rSCAN gives BaCaHfZrO<sub>6</sub> in F-43m (at the lattice parameters of SrCaHfZrO<sub>6</sub>) a calculated band gap of 4.01 eV.
GW (G0W0 from PBE) gives wurtzite aluminium nitride in P6<sub>3</sub>mc a calculated band gap of 5.77 eV. Measurements on AlN (P63mc) find a band gap of 6.2 eV (adamantine, 300 K).
hybrid DFT (HSE06) gives InAl<sub>2</sub>As<sub>3</sub> in P3m1 a calculated band gap of 1.34 eV.
PET-OMat-S (machine-learned potential) gives TiGeSi in Fdd2 (-0.8% biaxial strain in the (001) plane) a volume of 15.0 Å³ per atom.
DFT (PBE) predicts that CoHgAsBr in P3m1 has a formation energy of -0.07 eV per atom.
DFT (LDA) gives KLaO<sub>2</sub> in R-3m a calculated smallest direct gap of 3.579 eV.
DFT (PBEsol) predicts that In<sub>6</sub>GaN<sub>2</sub>As<sub>5</sub> in R3m has a formation energy of 0.01 eV per atom.
GW (G0W0 from PBEsol) predicts that MoSTe in R3m (at 4 GPa) has a calculated smallest direct gap of 1.868 eV.
optB86b-vdW gives ReGe<sub>2</sub> in I4/mmm a volume of 15.3 Å³ per atom.
mBJ gives titanium orthosilicate (TiSiO<sub>4</sub>) in Cmmm a hole mass (harmonic mean over directions) of 2.018 m_e.
PBE0@PBE predicts that ordered AlAs<sub>0.5</sub>P<sub>0.5</sub> in P-4m2 (ε_[001] = -3%, uniaxial) has a calculated smallest direct gap of 2.475 eV.
DFT (PBE) predicts that a sheet of Ti3SeS5 has a work function of 5.53 eV.
DFT (PBE) predicts that ordered Cd<sub>0.25</sub>Zn<sub>0.75</sub>S in P3m1 has a calculated smallest direct gap of 1.526 eV. Measurements on Cd0.25Zn0.75S (alloy, P63mc) find a band gap of 3.2 eV (film, optical absorption).
PBE+D3 gives ordered In<sub>0.75</sub>Al<sub>0.25</sub>N in Pm (ε<sub>biax</sub> = -0.75% in the (100) plane) an electron effective mass of 0.09 electron masses.
SevenNet-l3i5 (machine-learned potential) gives Ir3Si in Pm-3m a bulk modulus of 346 GPa.
DFT (PBE) gives Cd<sub>3</sub>InPAs<sub>2</sub> in P-6m2 a volume of 25.9 Å³ per atom.
DFT (r2SCAN) predicts that WSeTe in P-3m1 (P-3m1 order with 14% unlike pairs) (remark: doubtful: it includes the strain energy of another functional's geometry) has an energy relative to the P-6m2 order with 0% unlike pairs of -0.935 meV/atom.
revPBE predicts that rock-salt hafnium(III) nitride (remark: without LO-TO splitting) has a highest zone-center phonon of 470 cm⁻¹.
DFT (PBEsol) predicts that Ag2ZnSiSe4 in I-4 (+2% uniaxial strain along [100]) has an electron effective mass of 0.08 electron masses.
PET-MAD-S 1.6 (machine-learned potential) gives wurtzite ZnTe in P63mc (+1.5% biaxial strain in the (0001) plane) an energy relative to the unstrained cell of 3.942 meV/atom and a mean in-plane stress, positive in tension of 1.442 GPa.
EAM (force field) predicts that ZrTaCu<sub>2</sub> in P4mm has a lowest optical phonon at the zone centre (negative if imaginary) of 31.32 cm⁻¹.
DFT (PBEsol) gives MgCdZn<sub>2</sub>O<sub>4</sub> in P3m1 a volume of 12.9 Å³ per atom.
DFT (PBEsol) gives ordered TiSi<sub>0.75</sub>Ge<sub>0.25</sub> in Pmmm a density of states within about 0.4 eV of the Fermi level of 0.604 states/eV per atom.
DFT (PBEsol) predicts that TaRu in P4/mmm has an elastic constant C13 of 217.6 GPa, an elastic constant C33 of 367.5 GPa, an elastic constant C44 of 69.16 GPa, a Poisson's ratio (Hill average) of 0.369, a longitudinal speed of sound in a polycrystal of 4.994 km/s and a transverse speed of sound in a polycrystal of 2.272 km/s.
GFN1-xTB (tight binding) predicts that WMoS<sub>3</sub>Se in Cm (ε<sub>biax</sub> = -2% in the (100) plane) has a calculated smallest direct gap of 1.565 eV.
LAK predicts that CoNi<sub>2</sub>Si<sub>6</sub> in Immm (pressure: 2.5 GPa) has a calculated band gap of 0.00 eV.
DFT (r2SCAN) predicts that ZrFe<sub>6</sub>Ge<sub>6</sub> in P6/mmm (biaxially strained by +2.4% in the (11-20) plane, cell otherwise fixed) has a density of states within about 0.4 eV of the Fermi level of 0.475 states/eV per atom, a spin polarisation near the Fermi level of -20.56 %, a largest spin moment on one atom of 2.634 μB, an energy relative to the unstrained cell of 15.29 meV/atom and a mean in-plane stress, positive in tension of 7.166 GPa. When unstrained ZrFe6Ge6 (P6/mmm) is measured, the ordered moment is 1.96 μB (for Fe, 2 K, powder neutron diffraction).
PBE0@PBE predicts that Cd<sub>2</sub>Mg<sub>6</sub>S<sub>5</sub>Se<sub>3</sub> in P3m1 (ε<sub>biax</sub> = +3% in the (0001) plane) has a calculated band gap of 3.06 eV.
PBEsol+D3 predicts that H<sub>12</sub>CuSnN<sub>2</sub>O<sub>6</sub> in P-1 (biaxially strained by +3% in the (100) plane, cell otherwise fixed) (remark: doubtful) has a hole mass (harmonic mean over directions) of 3.330 m_e.
DFT (PBE) gives Ga<sub>5</sub>AlN<sub>5</sub>P in Cm a volume of 12.9 Å³ per atom.
DFT (PBEsol) gives In2GaAlN4 in Cm a volume of 13.1 Å³ per atom.
DFT (PBE) predicts that SmCo2Si in Pnma has a formation energy of -0.44 eV per atom.